First-principles data

* cubic CoNiZnSn intermetallic (F4̄3m, no. 216): MVS net magnetization 0.31 μB/atom
* thortveitite (scandium disilicate) (C2/m, no. 12), ε_biax = -2.4% in the (001) plane: GGA-PBEsol E(ε) − E(0) 10.02 meV/atom, avg. in-plane stress (+ = tension) -5.937 GPa
* monoclinic Al1 As2 In3 Sb2 (C2, no. 5), pressurized to 2 GPa: GGA-PBEsol calculated lowest direct bandgap 0.251 eV
* Ba2AuCuAl6 (R-3m): LDA (remark: doubtful: it includes the strain energy of another functional's geometry) E_f -0.27 eV per atom
* tetragonal iron aluminum germanide (Fe₆AlGe) (P4/mmm, no. 123): HISS (remark: doubtful: it relaxed to a cell whose proportions differ from the given one's by over 8%) N(E) within ~0.2 eV of EF 0.383 states/eV per atom, spin polarization P close to the Fermi level -47.97 %, largest local spin magnetic moment μ_spin 3.268 μ_B
* rhombohedral Al2 P1 Sb1 (R3̄m, no. 166): PET-OMAD-S (machine-learned potential) atomic volume 19.2 Å³/atom
* rhombohedral indium chromium oxide (InCrO₂) (R3̄m, no. 166): HSE (remark: doubtful) calculated bandgap energy 0.83 eV
* rhombohedral lutetium indium sulfide (LuInS₂) (R3m, no. 160): GGA-PBEsol bulk elastic modulus 48 GPa
* tetragonal Ge1 O4 V1 (I4̄, no. 82): HISS C44 10.31 GPa, largest local spin magnetic moment μ_spin 0.799 μ_B, ν_VRH 0.221, longitudinal wave speed cL in a polycrystal 3.735 km/s, transverse acoustic velocity vT in polycrystalline form 2.236 km/s, θD from elastic constants 278.2 K
* rhombohedral sodium ruthenium bromide (Na₂RuBr₆) (R3̄, no. 148): rVV10 unit cell dimension a 7.052 angstrom, c-axis length 17.25 angstrom, crystallographic density Dx 4.202 g/cm³, average nearest-neighbor distance 2.624 angstrom
* TiW3 (P4/mmm): RPA@r2SCAN E_f 0.01 eV per atom
* rhombohedral As1 Cd1 Sb1 Sn1 (R3m, no. 160), ε_[0001] = +1.5%, uniaxial: HSE12 E(ε) − E(0) 1.496 meV/atom, applied uniaxial stress (σ > 0 for tension) 0.993 GPa
* Ti3NbGa2N2 (P3m1): HISS N(E) within ~0.2 eV of EF 0.326 states/eV per atom
* CdI2-type tin diselenide, ε_[11̄00] = +2.25%, uniaxial: r2SCAN+D3(BJ) (remark: doubtful) c-axis component of the lattice thermal conductivity tensor at 300 K 1.590 W/(m K) [experimental value: unstrained SnSe2 (P-3m1): thermal conductivity 0.9 W/(m K) (single crystal, along c, 300 K, laser flash)]
* rhombohedral silver sodium tin bromide (AgNaSn₂Br₆) (R3, no. 146): GGA-PBEsol direction-averaged hole mass mh (harmonic mean) 0.756 mₑ, G_Hill 3.88 GPa, aggregate Young's modulus Y (VRH) 10.99 GPa, C11 25.28 GPa, C12 20.07 GPa
* KTlLi4Nb2S8 (Pm): HSE atomic volume 29.4 Å³/atom